DFT results

## Ca3CdO4 (P4/mmm), (110) facet, 7.1 Å film
r2SCAN results
electron affinity χ: 1.91 eV

## CoNiSi4 (C2/m), (100) facet, 18.5 Å film
PBEsol results
mean density of states in a window of roughly ±0.2 eV centred on EF: 0.195 states/eV per atom

## Ba2LaSbO6 (R-3), zinc replacing lanthanum, 1 in 4
PBEsol results
unit-cell parameter a: 6.034 Å
unit-cell edge length c: 14.64 Å
average of the 6 shortest interatomic distances from the doping site: 2.199 Å
relative change in volume per atom: -3.174 %

## In2GaAlP4 (P3m1), (11-20) facet, 8.1 Å film
PET-OMat-S (machine-learned potential) results
E_surf: 0.55 J/m^2

## BaZrPI (R3m), (11-20) facet, 8.1 Å film
vdW-DF-cx results
mean density of states in a window of roughly ±0.2 eV centred on EF: 0.639 states/eV per atom

## InAl2GaO6 (R3)
PBE results
ρ: 5.492 g cm⁻³
avg. NN distance rNN: 1.939 Å
unit-cell parameter a: 5.081 Å
unit-cell edge length c: 13.57 Å
mean separation ⟨d⟩ between aluminum and its 6 closest neighbors: 1.961 Å
mean separation ⟨d⟩ between gallium and its 6 closest neighbors: 2.034 Å

## VSiC2 (P3m1), gallium replacing silicon, 1 in 9
LDA results
remark: doubtful
net μ_spin per cell: 4.1 μB

## In2Al2S5O (C2), (100) facet, 4.5 Å film
PBEsol results
E_surf: 0.53 J/m^2

## Ti2HgSn (Pmmm), (110) surface, 9.7 Å film
PBEsol results
avg. NN distance rNN: 2.863 Å
z_max − z_min of the slab's atomic positions: 8.035 Å
minimum nearest-neighbour distance: 2.830 Å

## cubic vacancy-ordered double perovskite Rb2SnI6
PBEsol results
average volume per atom: 41.8 Å3/atom
observed: volume = 43.36 Å³/atom (diffraction)

## YIn2Ga9N12 (P1), neutral Ga vacancy (site 4 of 9), 24-atom cell
PBEsol results
net μ_spin per cell: 3.001 μB
maximum site-projected spin moment: 0.484 μB

## InGa3Sb4 (P-43m)
PBEsol results
remark: doubtful: it includes the strain energy of another functional's geometry
formation energy per atom: -0.09 eV/atom